CuBCl₄ (space group P-42c) / HSE06 hybrid DFT / calculated min. direct gap: 5.49 eV
Bi₄Y₅Te (space group I4/m) / r2SCAN+rVV10, from the Fermi surface / average Drude plasma frequency: 3.11 eV
CdHg₂SeS₂ (space group Cmc2₁) / r2SCAN+rVV10 / modulus of rigidity: 14 GPa / modulus of elasticity in tension: 38 GPa
InS (space group P63/mmc) / optB86b-vdW / average volume per atom: 26.6 A^3/atom [measured: InS (Pnnm): volume 23.29 Å³/atom (diffraction)]
Sc₆O₅ (space group C2/m) / linear response in r2SCAN / λe-ph: 0.74
stranskiite (CuZn₂As₂O₈) / Boltzmann equation in r2SCAN+U (remark: without scattering by spins) / κ_lat anisotropy ratio (max/min) at room temperature from BTE calculations using r2SCAN with a Hubbard U correction: 2.05 / r2SCAN+U BTE phonon thermal conductivity κph in the direction of poorest heat conduction at room temperature: 3.72 W/m·K / average lattice thermal conductivity at room temperature from the Boltzmann transport equation with r2SCAN+U: 5.82 W/m·K / κl,avg at room temperature and grain size d = 20 nm from r²SCAN+U: 2.61 W/m·K
Bi₂Li₄O₅ (space group P-1) / HSE06, with r2SCAN's spin-orbit correction / calculated energy gap of the photodiode's absorbing layer: 3.44 eV
Ce4As3 (space group I-43d) / r2SCAN meta-GGA (remark: the magnetic order is undecided) / highest magnetic moment on any atom: 1.26 μB / saturation magnetization: 0.42 T / unsigned degree of spin polarisation at EF: 20 %
V₃O₇ (space group C2/c) / r2SCAN+U (remark: the magnetic order is undecided) / magnetization M: 0.10 μB per atom
Al₄NiLi₄Si₄ (space group P-43m) / r2SCAN meta-GGA / enthalpy of formation: -0.19 eV/atom
Al₃Ni₂La (space group Cmcm) / r2SCAN with the coupling to phonons / Sommerfeld coefficient γ (r2SCAN, SOC-corrected where applicable): 7.44 mJ/(mol K²)
Pt₃Sc₂Si₂ (space group Pbam) / r2SCAN meta-GGA / volumetric mass density: 10.82 g/cm3 / E_compound − E_competing phases: -35 meV per atom / cohesive energy (E_coh): 6.19 eV/atom / DOS at EF: 0.17 per eV per atom
HfCu₂Ca₂S₅ (space group C2/m) / r2SCAN meta-GGA / average volume per atom: 19.3 A^3/atom
HgAg₂GeO₄ (space group Fmm2) / r2SCAN meta-GGA / volumetric mass density: 7.55 g/cm3 / E_compound − E_competing phases: 72 meV per atom / cohesive energy (E_coh): 3.46 eV/atom / DOS at EF: 0.04 per eV per atom
Rh₇Nb (space group Fm-3m) / isotropic Eliashberg theory in r2SCAN / isotropic Eliashberg Tc: 0.2 K
NaGdCu6O8 (space group Pm-3) / r2SCAN+U / mean free path at which the normalized cumulative κph reaches 0.5 at room temperature in r²SCAN+U BTE calculations: 45.2 nm / four-phonon scattering fraction for heat-carrying modes at room temperature from the Boltzmann transport equation with r2SCAN+U: 4.4 %
Rh₂CaO₄ (space group Pnma) / HSE06 hybrid DFT / calculated Eg: 2.78 eV
beta-Ge₃N₄ / a fit to the RPA's screening (on r2SCAN's bands) / range-separation parameter μ: 1.38 Å⁻¹
ScTbTe (space group P4/nmm) / DFT (PBEsol) / volumetric mass density: 7.57 g/cm3 / E_compound − E_competing phases: -30 meV per atom / DOS at EF: 0.69 per eV per atom
LaHTe (space group P-6m2) / r2SCAN meta-GGA / average volume per atom: 23.1 A^3/atom
Ti₂Tl₂O₅ (space group C2/m) / r2SCAN+rVV10 / volumetric mass density: 6.78 g/cm3 / E_compound − E_competing phases: 42 meV per atom / cohesive energy (E_coh): 5.69 eV/atom
MnC₆H₂O₄N₂·2H₂O (space group P-1) / r2SCAN meta-GGA / enthalpy of formation: -0.73 eV/atom
ZnMgS₂ (space group P-4m2) / r2SCAN+rVV10 / maximum acousto-optical figure of merit n⁶p²/(ρv³) for longitudinal sound waves: 0.65 10⁻¹⁵ s³/kg / maximum Brillouin figure of merit n⁷p²/(ρv): 52.0 10⁻⁹ m² s/kg / pressure coefficient of the mean refractive index: 1.17 10⁻³ per GPa / maximum stress-optic constant C: 14.21 per TPa
K4ZnF6 (space group R-3c) / strained cells' levels (r2SCAN, without spin-orbit coupling) / CBM deformation potential E_def: 3.5 eV